First-principles data

Within PBE, GeSi7 (Cm) is found to have a volume of 21 Å³/atom. Al1 As4 In3 (Cm) (uniaxial strain ∥ [100]: -1%) was studied in PET-MAD-S 1.6+D3(BJ) (machine-learned potential), where its volume equals 26 Å³/atom. Within GFN1-xTB (tight binding), Ga1 In3 P4 (P-4m2) (-0.8% (001) biaxial strain) is found to have a volume of 25 Å³/atom. O8 Si3 Sn1 (P-4m2) was studied in PBEsol, where its volume equals 19 Å³/atom. Bi4 S3 Te3 (Cm) (+2.4% (100) biaxial strain) was studied in PBE+D3(BJ), where its volume equals 30 Å³/atom. Al2 N5 Sc2 Y1 (Cm) was studied in PET-OMAD-S+D3(BJ) (machine-learned potential), where its volume equals 10 Å³/atom. Experiment gives ZrO2 (P21/c) a volume of 11.72 Å³/atom (diffraction). Within rigid-ion Morse (force field), anatase-type ZrO2 is found to have a volume of 14 Å³/atom. Within PET-MAD-S 1.6+D3(BJ) (machine-learned potential), W3MoS8 (P-6m2) is found to have a volume of 18 Å³/atom. Within PBE, Ge7 Si1 (Pmm2) (-3% (100) biaxial strain) is found to have a volume of 23 Å³/atom. Al4 S2 Se1 Te1 (P3m1) (uniaxial strain ∥ [11-20]: +2%) was studied in PBE+D3(BJ), where its volume equals 25 Å³/atom. Within r2SCAN, Hg2 Mg1 Se1 Te2 (P3m1) is found to have a volume of 33 Å³/atom. Ge1 In1 Sc1 Te4 (Cccm) was studied in PET-MAD-S 1.6 (machine-learned potential), where its volume equals 30 Å³/atom. Within PBE+D3, Ca2 Li2 Mg2 O5 (P-3m1) is found to have a volume of 11 Å³/atom. Cu1 Os1 Zr2 (P4/mmm) (uniaxial strain ∥ [110]: -1.6%) was studied in PBE, where its volume equals 18 Å³/atom. O2 Sn1 Zn1 (Pm) (external pressure of 6 GPa) was studied in PBE+D3(BJ), where its volume equals 14 Å³/atom. S1 Se2 Te1 Zn4 (Amm2) was studied in Stillinger-Weber (force field), where its volume equals 24 Å³/atom.